DFT results

We ran GW (G0W0 from PBE) on trigonal Li2RhGaO4 (lithium rhodium gallium oxide) (P-3m1) and found that its theoretical band gap is 1.60 eV.
In experiments on MnSe (NaCl type, Fm-3m), the band gap is 2.5 eV. We ran LDA on rhombohedral MnSe (manganese selenide) (R-3m) and found that its theoretical band gap is 0.00 eV.
When monoclinic O6Pb3Se (P21/m) (on the lattice of Pb3SO6) is calculated with PBE0@PBE, the theoretical band gap is 3.91 eV.
We ran revPBE on PdPt2 (P-3m1) and found that its theoretical band gap is 0.00 eV.
When AsGa (F-43m) is measured, the band gap is 1.42 eV (zincblende, 297 K, earlier measurement quoted from literature). We ran GW (G0W0 from PBE) on zinc-blende AsGa (F-43m) and found that its theoretical band gap is 0.96 eV.
In the lab, PdS2 (Pbca) shows a band gap of 0.8 eV (powder, upper end of quoted experimental range 0.7-0.8 eV). When trigonal PdS2 (palladium sulfide) (P-3m1) is calculated with PBE+D3(BJ), the theoretical band gap is 0.00 eV.
When orthorhombic Ge2N2O (Cmc21) is calculated with GW (G0W0 from PBE), the theoretical band gap is 4.64 eV.
We ran LAK on monoclinic InGa2AlO6 (indium gallium aluminum oxide) (Cm) and found that its theoretical band gap is 3.01 eV.
As measured, S (Fddd) at ambient pressure has a band gap of 2.65 eV (direct). When trigonal S (P3221) (at 1.5 GPa) is calculated with LDA, the theoretical band gap is 1.02 eV.
When a sheet of MgZnAsCl is calculated with PBEsol+D3(BJ), the theoretical band gap is 0.75 eV.
When trigonal GeSb2Te4 is calculated with rev-vdW-DF2, the theoretical band gap is 0.23 eV.
When orthorhombic ThCrSe3 (thorium chromium selenide) (Cmcm) is calculated with PBEsol, the theoretical band gap is 0.00 eV.